Calculated properties

crystal, symmetry, case, theory, remark, top zone-centre optical mode [1/cm], measured
α-germanium(II) telluride, "R3m, #160", -, PBE, without LO-TO splitting, 138, "highest zone-centre phonon 122 cm⁻¹ (rhombohedral, A1 mode, Raman)"
A-type yttrium sesquioxide, -, -2% biaxial strain parallel to (10-10), PBEsol, without LO-TO splitting, 516, "unstrained Y2O3 (Ia-3): highest zone-centre phonon 592 cm⁻¹ (powder, Raman)"
vacancy-ordered double perovskite dicesium tin hexaiodide, -, +1% uniaxial strain parallel to [001], PBE+D3(BJ), without LO-TO splitting, 151, -
ordered AlSe0.5S0.5, "R3m, #160", -, LDA, without LO-TO splitting, 487, -
hcp metallic silver, "P6_3/mmc, #194", -, revPBE, without LO-TO splitting, 168, -
ordered ZnSe0.5Te0.5, "P3m1, #156", +3% shear deformation between [11-20] and [1-100], PET-OMAD-S (machine-learned potential), without LO-TO splitting, 210, -
rock-salt YSb, Fm-3m, on the lattice of YBi, AM05, without LO-TO splitting, 149, -
SnTiO2Se, Pmm2, -, LDA, without LO-TO splitting, 751, -
ZrO2 (zirconium(IV) oxide), "P4_2/nmc, #137", -0.5% uniaxial strain parallel to [110], PET-OMat-S (machine-learned potential), without LO-TO splitting, 625, "unstrained ZrO2 (tetragonal, P42/nmc): highest zone-centre phonon 648 cm⁻¹ (powder, Raman spectroscopy)"
ordered Mg0.2Zn0.8Te, "R3m, #160", -, MACE-MPA-0+D3(BJ) (machine-learned potential), without LO-TO splitting, 273, -
HgF2, Fm-3m, -, r²SCAN, without LO-TO splitting, 245, -
cubic lanthanum aluminium oxide, -, +3.38% shear deformation between [001] and [110], PET-MAD-S 1.6 (machine-learned potential), without LO-TO splitting, 665, -
SnO2 (tin(IV) oxide), "P4_2/mnm, #136", in the unit cell of WO2, r²SCAN, without LO-TO splitting, 852, "unstrained SnO2 (rutile (cassiterite), P42/mnm): highest zone-centre phonon 773 cm⁻¹ (Raman)"
YHfRu2, "P4/mmm, #123", -, PET-MAD-S 1.6 (machine-learned potential), without LO-TO splitting, 210, -
HfCrN2, P-6m2, -, PBEsol, without LO-TO splitting, 661, -
CaTiO3 (calcium titanium trioxide), "R3m, #160", -, PBEsol, without LO-TO splitting, 631, -
ordered Mg0.5Zn0.5O, "P4/mmm, #123", -4.5% uniaxial strain parallel to [100], PBEsol, without LO-TO splitting, 475, -
Ge7Si, P3m1, "+3% biaxial strain in the (0001) plane, other dimensions held", GFN1-xTB (tight binding), without LO-TO splitting, 282, -
ordered Si0.375Ge0.625, "P-43m, #215", -, PET-OMat-S (machine-learned potential), without LO-TO splitting, 392, -
MgGeN2 (magnesium germanium nitride), "P3m1, #156", -, PET-OMat-S (machine-learned potential), without LO-TO splitting, 787, -
SrMnO3 (strontium manganese trioxide), "P6_3/mmc, #194", in the unit cell of BaMnO3, PBE, without LO-TO splitting, 628, "unstrained SrMnO3 (Pm-3m): highest zone-centre phonon 508 cm⁻¹ (polycrystal, 95.8% dense, 80 K, Raman)"
YAl3 (yttrium trialuminide), "Fm-3m, #225", -, PW91, without LO-TO splitting, 238, -
GeC (germanium carbide), -, "free-standing 2D crystal, +1.6% uniaxial strain along the shortest lattice vector, other dimensions fixed", GFN1-xTB (tight binding), without LO-TO splitting, 770, -
MnAg2Sn, Fm-3m, -, MACE-MPA-0 (machine-learned potential), without LO-TO splitting, 132, -